Simulation summary

When hexagonal Zr2FeZn3 in P63/mmc, hexagonal is calculated with r²SCAN, the magnetization M is 0.04 Bohr magnetons per atom.
When rhombohedral SrBiFeNbO6 in R3, rhombohedral is calculated with mBEEF, the magnetization M is 0.40 Bohr magnetons per atom.
When tetragonal MnPb2 in I4/mcm, tetragonal is calculated with r²SCAN (remark: not the ground state), the magnetization M is 1.34 Bohr magnetons per atom.
When tetragonal FeCo2PtN in P4/mmm, tetragonal (at 12 GPa) is calculated with HSE12s, the magnetization M is 1.51 Bohr magnetons per atom.
We ran PBEsol on orthorhombic FeAg3F7 in Cmmm, orthorhombic (+5.4% shear strain between [100] and [001]) and found that its magnetization M is 0.36 Bohr magnetons per atom.
When tetragonal WCr2PtC in P4/mmm, tetragonal (+1% biaxial strain in the (001) plane, other dimensions held) is calculated with AM05, the magnetization M is 0.00 Bohr magnetons per atom.
We ran HSE06 on trigonal Mn6Al2O in P-3m1, trigonal and found that its magnetization M is 2.57 Bohr magnetons per atom.
When monoclinic FeCoPd4Ni10 in C2/m, monoclinic is calculated with HSE03, the magnetization M is 0.91 Bohr magnetons per atom.
We ran r²SCAN on trigonal Tl2LiMnH6 in P-3m1, trigonal (at 6 GPa) and found that its magnetization M is 0.20 Bohr magnetons per atom.
We ran WC on MnPtGe in P63/mmc and found that its magnetization M is 1.13 Bohr magnetons per atom. In experiments on MnPtGe (P-62c), the saturation moment per atom is 1.1 μB (powder, 1.8 K, SQUID magnetometry).
We ran LDA (VWN) on tetragonal FePt2Ni in P4/mmm, tetragonal (+0.75% biaxial strain in the (001) plane) and found that its magnetization M is 1.15 Bohr magnetons per atom.
When trigonal ordered Hf0.5Ti0.5Br3 in P-31m, trigonal (+4.5% biaxial strain in the (11-20) plane) is calculated with rev-vdW-DF2 (remark: doubtful: the k-mesh, or the interpolation on it, may be too coarse), the magnetization M is 0.07 Bohr magnetons per atom.